{"formula": "intermetallic Ta4Cr3", "sg": "Cmmm", "case": "substitutional vanadium on the Ta site (15-fold site), 1 in 16", "xc": "HISS", "N(E) within ~0.4 eV of E_F [states/eV per atom]": 0.527}
{"formula": "lithium titanium nitride Li2TiN2", "sg": "P-3m1", "case": "neutral O at an interstitial site, 45-atom cell", "xc": "r2SCAN", "max. displacement of host atoms [Å]": 0.137}
{"formula": "scandium palladium silicide ScPdSi", "sg": "P-6m2", "case": "(11-20) facet, 6.3 Å film", "xc": "PBEsol", "calculated band gap E_g [eV]": 0.00, "experimental value": "bulk ScPdSi (Pnma): band gap 0 eV (a metal, no gap)"}
{"formula": "GaAl2PAs2", "sg": "Immm", "case": "(100) surface, 5.4 Å film", "xc": "LDA", "N(E) within ~0.2 eV of E_F [states/eV per atom]": 0.494}
{"formula": "InAl5P3Sb3", "sg": "P3m1", "case": "neutral Sb vacancy (site 1 of 3), 48-atom cell", "xc": "r2SCAN", "highest spin magnetic moment among all atomic sites [μB]": 0.085}
{"formula": "Cr3GeC", "sg": "Cmcm", "case": "substitutional Si on the Ge site, 1 in 6", "xc": "r2SCAN", "N(E) within ~0.4 eV of E_F [states/eV per atom]": 0.584, "spin polarization near the Fermi level [%]": 13.24, "highest spin magnetic moment among all atomic sites [μB]": 1.618}
{"formula": "hexagonal La2O3", "sg": "P-3m1", "case": "Ti substituting for La, 1 in 18", "xc": "PBEsol+U", "remark": "doubtful: the run may have ended in a false, metastable or unconverged electronic or spin state", "highest spin magnetic moment among all atomic sites [μB]": 0.715}
{"formula": "lanthanum indium oxide La5In3O", "sg": "Fmmm", "case": "substitutional Fe on the In site (9-fold site), 1 in 12", "xc": "PBEsol", "N(E) within ~0.4 eV of E_F [states/eV per atom]": 1.016}
{"formula": "La4Ni3Sb8", "sg": "Fmm2", "case": "Pb substituting for Sb (site 3 of 3), 1 in 16", "xc": "r²SCAN+SOC", "remark": "doubtful: it includes the strain energy of another functional's geometry", "substitutional energy [eV]": 0.99}
{"formula": "intermetallic Ir2Rh3NiPt", "sg": "P-1", "xc": "r2SCAN", "mean Ni–neighbor distance (12 nearest neighbors) [Å]": 2.671}
{"formula": "Co6HfZr2Si6", "sg": "Fmmm", "xc": "HSE06", "remark": "doubtful: it includes the strain energy of another functional's geometry", "ΔE_f [eV/atom]": -0.66}
{"formula": "FeSb2O6 (100) surface", "sg": "P42/mnm", "case": "9.4 Å film", "xc": "N12", "remark": "doubtful: it includes the strain energy of another functional's geometry", "surface energy γ [J m⁻²]": 1.07}
{"formula": "Sc2Zr2O7", "sg": "C2/m", "case": "(110) surface, 5.3 Å film", "xc": "r2SCAN", "ionization potential [eV]": 6.94}
{"formula": "Mg3Si2", "sg": "P4/mbm", "case": "Al substituting for Si, 1 in 16", "xc": "PBEsol", "substitutional energy [eV]": 0.46}
{"formula": "SbH4I", "sg": "P4/nmm", "xc": "HSE06+D3", "remark": "doubtful: the differences between the cells may be largely numerical noise or rounding", "shear modulus (VRH average) [GPa]": 7.50, "Young's modulus E in the Hill approximation [GPa]": 19.31, "C11 [GPa]": 23.98, "C12 [GPa]": 6.38, "C13 [GPa]": 13.10, "C33 [GPa]": 25.79}
{"formula": "K2SCl6", "sg": "Fm-3m", "xc": "TPSS", "hole eff. mass (directional harmonic avg.) [m0]": 2.268}
{"formula": "magnesium cadmium zinc sulfide Mg2CdZnS4", "sg": "I-42m", "case": "substitutional Hg on the Cd site, 1 in 5", "xc": "HSE06", "calculated largest gap near E_F [eV]": 3.271, "calculated ε(lowest unoccupied) − ε(highest occupied) [eV]": 3.271}
{"formula": "intermetallic Ir3RhIn4", "sg": "I4/mmm", "xc": "r2SCAN", "ΔE_f [eV/atom]": -0.22}
{"formula": "Cs2AgBiBr6 double perovskite", "case": "substitutional Sb on the Bi site, 1 in 4", "xc": "PBEsol", "substitutional energy [eV]": 0.42}
{"formula": "Ta2W4Mo", "sg": "Cm", "xc": "vdW-DF-C09", "N(E) within ~0.2 eV of E_F [states/eV per atom]": 0.410}
{"formula": "Al5PSb4", "sg": "Imm2", "xc": "PBEsol", "volume per atom [Å^3/atom]": 27.3}
{"formula": "plumboselite (Pb3SeO5)", "sg": "Cmc21", "case": "sheet, 2 layers", "xc": "r²SCAN+rVV10", "EA [eV]": 2.32}
{"formula": "intermetallic ScZr5Zn4", "sg": "P4/mmm", "xc": "PBEsol", "volume per atom [Å^3/atom]": 18.9}
{"formula": "Nb2Ir2In", "sg": "P4/mbm", "xc": "rev-vdW-DF2", "N(E) within ~0.2 eV of E_F [states/eV per atom]": 0.528}
{"formula": "intermetallic VW2 (001) surface", "sg": "I4/mmm", "case": "13.9 Å film", "xc": "r2SCAN", "N(E) within ~0.2 eV of E_F [states/eV per atom]": 1.038}
{"formula": "intermetallic RuNi2Cu2 (0001) surface", "sg": "R-3m", "case": "10.2 Å film", "xc": "vdW-DF3-opt1", "N(E) within ~0.2 eV of E_F [states/eV per atom]": 0.840}
{"formula": "SrLaAgSTe2 (010) surface", "sg": "Cmcm", "case": "7.2 Å film", "xc": "PBEsol", "ionization potential [eV]": 4.04}
{"formula": "Au2GeSb (11-20) surface", "sg": "R-3m", "case": "7.9 Å film", "xc": "SevenNet-0 (machine-learned potential)", "surface energy γ [J m⁻²]": 0.18}
{"formula": "intermetallic Ru5Sn7", "sg": "I4mm", "case": "substitutional Bi on the Sn site (site 3 of 3), 14.3% Bi", "xc": "vdW-DF3-opt1", "remark": "doubtful: the average over energy may be far from the value at the Fermi level itself, and can even change the other way", "N(E) within ~0.4 eV of E_F [states/eV per atom]": 0.724}
{"formula": "indium selenide In3Se", "sg": "R-3m", "case": "(11-20) facet, 7.8 Å film", "xc": "PBEsol", "E_vac − E_F [eV]": 4.01}
{"formula": "Mn6Ge2P (10-10) surface", "sg": "P-62m", "case": "21.9 Å film", "xc": "PBEsol", "surface energy γ [J m⁻²]": 2.29}
{"formula": "In5NP2As2 (010) surface", "sg": "Cm", "case": "8.2 Å film", "xc": "HISS", "calculated minimum direct band gap [eV]": 1.810}